Simulation summary

K3Cl2I (P-3m1) by GGA-PBEsol -> elastic stiffness constant C13 12.22 GPa, elastic stiffness constant C33 22.93 GPa, elastic stiffness constant C44 12.55 GPa, Poisson's ratio ν_H in the Hill approximation 0.272, longitudinal acoustic velocity (polycrystalline average) 3.273 km/s, isotropic aggregate V_S 1.832 km/s
Ti5ZnGa2 (I4/mmm), (100) surface, 9.9 Å film by HISS -> work function 4.0 eV
Pt2Pd8Sn (C2/m), (001) slab, 11.9 Å thick film by r²SCAN -> work function 4.9 eV
Zn3Mo2O9 (P2_1/m) by HSE06 -> length of lattice vector a 7.837 angstrom, cell length b 7.132 angstrom, lattice constant c 8.466 angstrom [lab value: a = 7.757, b = 7.132, c = 8.37 Å (diffraction, on the paper's own axes)]
BaCuN (P4_2/mmc), neutral missing N atom (VN), 24-site supercell, all Δμ = 0 relative to the elemental phases by N12 -> ΔE_f 1.2 eV
ordered Mg0.375Zn0.625S0.625Te0.375 (P3m1), As at the S position (AsS) (site 5 of 5), 1 out of 15 by r²SCAN+D3(BJ)-ATM -> substitution energy E_sub 2.2 eV
La2RuSi (R3m), (11-20) slab, 10.4 Å thick film by GGA-PBEsol -> surface formation energy 1.1 J m-2
Sc5As4Se (Immm), (010) slab, 10.8 Å thick film by BEEF-vdW -> work function 4.0 eV
ordered Zr0.5Ti0.5Si0.5Ge0.5 (Pm), neutral Zr antisite on the Ti site (ZrTi) (7-fold site), 32-site supercell, all Δμ = 0 relative to the elemental phases by GGA-PBEsol -> ΔE_f -0.4 eV
In2S2Te (I4_1md), P at the S position (PS), 1 out of 12 by GGA-PBEsol -> substitution energy E_sub 2.1 eV
SrCaAg (C2/m) by PET-MAD-S 1.6 (machine-learned potential) -> volume per atom 35 Å³/atom
FeCoNi3 (P3m1) by PET-OMat-S (machine-learned potential) -> polycrystalline shear modulus in the Voigt-Reuss-Hill approximation 76.00 GPa, VRH Young's modulus 196.9 GPa, elastic stiffness constant C11 288.6 GPa, elastic stiffness constant C12 133.1 GPa, elastic stiffness constant C13 75.17 GPa, elastic stiffness constant C33 301.8 GPa
PtAg3 (Pm-3m), In substituting for Ag, 1 in 24 by optPBE-vdW (remark: doubtful: it includes the strain energy of another functional's geometry) -> substitution energy E_sub -1.0 eV
Fr2NiCl6 (Fm-3m), (110) surface, 7.3 Å film by HISS+SOC -> electron affinity χ 5.3 eV
RuO2 (P42/mnm), Se substituting for O, 1 in 16 by r²SCAN -> substitution energy E_sub 4.0 eV
Ba2Pd4Zn3Ga (P-4m2), neutral Zn-on-Pd antisite (site 3 of 3), 30-atom cell by GGA-PBEsol -> density of electronic states g(E) within roughly 0.4 eV on either side of the Fermi level 0.457 states/eV per atom